First-principles data

tetragonal Sc8Mg4Hf4As15Te(0 0 1) slab (P4mm)
functional: r2SCAN meta-GGA
surface energy: 0.6 J/m²

triclinic Cd2GeSiAsP3 (P1)
functional: G0W0 with spin-orbit coupling
calculated band gap: 1.9 eV

monoclinic La5ThAlGe5(0 0 1) slab (P2_1/m)
functional: DFT (PBEsol)
work function: 2.4 eV

tetragonal indium monotelluride
functional: r²SCAN+rVV10
bulk modulus: 25 GPa
measured: bulk modulus 28.7 GPa (high-pressure diffraction)

hexagonal HfIr3 (P6_3/mmc)
functional: r2SCAN meta-GGA
volume: 15 Å³ per atom
measured: HfIr3 (Pm-3m): volume 15.23 Å³/atom (diffraction)

orthorhombic NaLiSnTe2 (Pnma)
functional: r²SCAN+rVV10
formation energy: -0.8 eV per atom

tetragonal Ti3WSi4As4 (P4mm)
functional: r2SCAN meta-GGA
volume: 15 Å³ per atom

tetragonal Ag4BeAl2Si3O12 (P-42c)
functional: HSE06 hybrid DFT
net magnetic moment: 0.0 μB per atom

tetragonal Pd4Te(1 0 2) slab (P-42_1c)
functional: r2SCAN meta-GGA
adsorption energy of whole CH4 in r2SCAN: -0.23 eV

ScZr2TlB5 (P-3m1)
functional: r2SCAN meta-GGA
mean surface energy of the equilibrium shape: 0.81 J/m²
share of the equilibrium shape on its main form of face: 76 %
elongation of the equilibrium shape: 1

rhombohedral KYS2 (R-3m)
functional: r²SCAN+rVV10
volume: 25 Å³ per atom
measured: volume 25.54 Å³/atom (293 K, diffraction)

hexagonal yttrium monoiodide (P-6m2)
functional: r2SCAN meta-GGA
net magnetic moment: 0.0 μB per atom